Computed values

TiNbNO3 (P2_1) by GGA-PBEsol => lowest zone-center optical phonon frequency (negative if imaginary) 147.6 cm-1, orientationally averaged electronic relative permittivity ε_r,∞ 9.039, long-wavelength refractive index n_∞ averaged over polarisation directions 3.006
CHfSiO6 (P1), +3% biaxial strain in (100), no Poisson relaxation by SCAN => electron effective mass m* 1.94 m0
HfPtSi (F-43m) by GGA-PBE => lowest zone-center optical phonon frequency (negative if imaginary) 176.9 cm-1, orientationally averaged electronic relative permittivity ε_r,∞ 15.57, long-wavelength refractive index n_∞ averaged over polarisation directions 3.946, optical anisotropy Δn (n_e − n_o) 0.000
NbRuN2 (P-6) by MACE-MPA-0 (machine-learned potential) (remark: without LO-TO splitting) => ω_max(Γ) 519 cm-1
rhombohedral LaAlO3, +3% biaxial strain in (11-20), no Poisson relaxation by HSE06@PBE => theoretical lowest direct band-gap energy E_dir 5.524 eV; vs experimental value: unstrained LaAlO3 (R-3c): band gap = 5.6 eV (single crystal, optical measurement)
Ti2Pd3 (Cmcm), sheared by +2.4% between the [010] and [001] axes by GGA-PBEsol => nearest-neighbor distance averaged over all atoms 2.612 Å, d_min(Ti–first shell) 2.591 Å, longest Ti–neighbour distance in the first coordination sphere 3.144 Å
VTiGe2 (Immm) by revPBE => density of states N(E) averaged over approximately E_F ± 0.4 eV 0.668 states/eV per atom
GeSi5N8 (Pm), (010) plane strained biaxially by +2.4% by GFN1-xTB (tight binding) => harmonic average of the effective mass of holes over crystal directions 2.009 m0, strain-induced change in total energy 15.51 meV/atom, average of the two in-plane principal stresses (tension taken as positive) 8.688 GPa
TiVO4 (Imm2) by vdW-DF (remark: doubtful: differences from other cells or methods may come from unequal k-meshes, smearings or other settings) => spin polarization near the Fermi level 97.79 %
Ti2P4Se (P-6m2) by LAK => theoretical E_gap 0.00 eV
t-ZrO2, uniaxial [110] strain of +3% by GGA-PBEsol => average transverse strain -0.529 %
HfPtSi2 (Pmn2_1), +3% biaxial strain in (100), no Poisson relaxation by GGA-PBE => nearest-neighbor distance averaged over all atoms 2.569 Å, d_min(Si–first shell) 2.494 Å, longest Si–neighbour distance in the first coordination sphere 3.297 Å
Ge7SeTe6 (R3) by GGA-PBEsol => formation energy from the elements -0.11 eV/atom
Li4NbO4 (I4/m), under an applied pressure of 8 GPa by GGA-PBEsol => unit-cell edge length a 7.417 Å, c-axis lattice parameter 3.168 Å, mass per unit volume 3.519 g/cc, nearest-neighbor distance averaged over all atoms 1.857 Å, d_min(O–first shell) 1.849 Å, longest O–neighbour distance in the first coordination sphere 2.013 Å
TiSSe, atomically thin sheet, in the SnSSe lattice by DFT-LDA (remark: doubtful) => E_vac − E_CBM 5.80 eV
Pd2Ni2GeSi3 (Pm), (001) plane strained biaxially by +1.5% by WC => density of states N(E) averaged over approximately E_F ± 0.2 eV 0.293 states/eV per atom, strain-induced change in total energy 3.737 meV/atom, average of the two in-plane principal stresses (tension taken as positive) 2.865 GPa
low quartz (SiO2), uniaxial [1-100] strain of +1% by non-SCC DFTB (tight binding) => average volume per atom 12.4 Å^3/atom; vs experimental value: unstrained SiO2 (P3121): volume = 12.56 Å³/atom (diffraction)
Ti2Ta2NbRu5 (P4/mmm) by SevenNet-0 (machine-learned potential) => lowest zone-center optical phonon frequency (negative if imaginary) 33.65 cm-1
PbSn3S4 (R-3m), under an applied pressure of 1.5 GPa by CHGNet 0.3.0 (machine-learned potential) => average volume per atom 24.6 Å^3/atom
BaMnPAs (I4/mmm), -1.6% biaxial strain in the (110) plane by GGA-PBEsol => ε_zz (z normal to the (110) plane) 0.834 %
Fe4AsPCl2 (P4mm), +3% biaxial strain in the (001) plane, other dimensions held by PBE+D3(BJ) => magnetic moment 1.15 μ_B/atom
PbSbAsO6 (P-31c), +1.2% biaxial strain in the (0001) plane by MACE-MPA-0 (machine-learned potential) => average volume per atom 14.5 Å^3/atom
PbAl2TiO6 (I-42m), under an applied pressure of 10 GPa by GGA-PBE => average volume per atom 9.8 Å^3/atom
Mn5Fe5B4Si2 (Cm) by PET-OMat-S (machine-learned potential) (remark: without LO-TO splitting) => ω_max(Γ) 599 cm-1
Cu by GGA-PBEsol => incompressibility 165 GPa; vs experimental value: bulk modulus = 139 GPa (fcc, synchrotron powder XRD under pressure)
HfTi2TaN4 (P3m1) by LDA (VWN) => density of states N(E) averaged over approximately E_F ± 0.4 eV 0.385 states/eV per atom
arsenopyrite (FeAsS), (100) plane strained biaxially by +1% by DFT-LDA => harmonic average of the effective mass of holes over crystal directions 1.662 m0
CdSnO2 (P4mm) by PBE+D3(BJ) => theoretical E_gap 0.48 eV
NbSi5C6 (P3m1) by GFN1-xTB (tight binding) => elastic tensor component C33 368.2 GPa, elastic tensor component C44 72.92 GPa, Poisson's ratio (Hill) 0.268, longitudinal sound velocity v_l (polycrystalline) 9.337 km s⁻¹, aggregate shear-wave velocity V_S 5.255 km s⁻¹, Debye temperature derived from elastic moduli 766.5 K
rock-salt ScN (Fm-3m), uniaxial [001] strain of +3% by HSE (remark: doubtful: the step to a band edge, which was taken from another method's bands, may not hold here) => theoretical lowest direct band-gap energy E_dir 1.997 eV; vs experimental value: unstrained ScN (rock-salt, Fm-3m): smallest direct gap = 2.1 eV
MgHgSeTe (P3m1) by r²SCAN => G_VRH 14.47 GPa, Young's modulus (Voigt–Reuss–Hill average) 38.99 GPa, elastic tensor component C11 65.73 GPa, elastic tensor component C12 36.82 GPa, elastic tensor component C13 27.43 GPa
diamond (C), (111) plane strained biaxially by -1% by AIREBO (force field) => lowest zone-center optical phonon frequency (negative if imaginary) 1667 cm-1